First-principles data

Pd2Hg (space group I4/mmm) by r²SCAN => calculated band gap 0.0 eV
SrHg2F4 (space group #166) by HSE => calculated band gap 2.3 eV
GeIBr (space group #156) by HSE => calculated band gap 2.8 eV
Ba6CdSn3Nb2O18 (space group #164) by HSE => calculated band gap 3.9 eV
HgIO3 (space group #2) by HSE => calculated band gap 3.7 eV
ZnCN2 (space group I-4m2) by HSE => calculated band gap 4.3 eV; vs expt.: ZnCN2 (I-42d): band gap = 4.32 eV (indirect gap)
Na2TiO3 (space group #14) by r²SCAN => calculated band gap 4.1 eV
Lu8Os3O12F24 (space group #115) by r²SCAN => calculated band gap 3.7 eV
ZrICl (space group #160) by HSE06+D3 => calculated band gap 1.2 eV
NbSe2Cl2 (space group #12) by HSE => calculated band gap 1.3 eV
magnesium thioaluminate (space group #82) by r2SCAN+rVV10 => calculated band gap 3.8 eV; vs expt.: MgAl2S4 (Pnma): band gap = 4.14 eV (single crystal, 300 K, optical energy gap)
MgZnGa (space group #187) by r²SCAN => calculated band gap 0.0 eV
orthorhombic germanium(II) sulfide by HSE => calculated band gap 1.7 eV; vs expt.: band gap = 1.7 eV (approximate value)
MgZnO2 (space group R-3m) by r²SCAN => calculated band gap 3.0 eV; vs expt.: MgZnO2 (alloy, P63mc): band gap = 4.5 eV (film)
LuAu2ScO4 (space group #10) by DD-r2SCANH with spin-orbit coupling => calculated band gap 3.3 eV
BaPbGa4O8 (space group Imm2) by HSE => calculated band gap 4.8 eV
Ge2ICl3 (space group #8) by evGW0 => calculated band gap 2.7 eV
NaGaTe2 (space group #140) by r2SCAN+rVV10 => calculated band gap 0.5 eV
RbAg2Sc3Te6 (space group #12) by HSE => calculated band gap 1.0 eV
YTh2TaO8 (space group #13) by HSE => calculated band gap 5.0 eV
Sn2I3Br (space group #31) by r2SCAN+rVV10 => calculated band gap 2.3 eV
LaAlH6 (space group #166) by HSE => calculated band gap 3.4 eV
K2NbO3(OH) (space group #8) by PBE0 => calculated band gap 4.4 eV
Li7TaO4F4 (space group #139) by DD-r2SCANH with spin-orbit coupling => calculated band gap 5.3 eV
mercuric tungstate (space group #13) by HSE => calculated band gap 3.4 eV
K3PO2S2 (space group Pnma) by r2SCAN+rVV10 => calculated band gap 4.2 eV
K2Ge3O7 (space group C2/c) by DD-r2SCANH with spin-orbit coupling => calculated band gap 6.6 eV
Y2MgSe4 (space group #10) by HSE => calculated band gap 1.9 eV
NaIr2O6 (space group #162) by GGA-PBEsol => calculated band gap 0.0 eV
PtRhSe2I2 (space group #10) by r2SCAN+rVV10 => calculated band gap 0.3 eV
RbLiHfSe3 (space group #63) by r²SCAN => calculated band gap 1.5 eV
CaGa2P2 (space group #194) by r2SCAN+rVV10 => calculated band gap 0.4 eV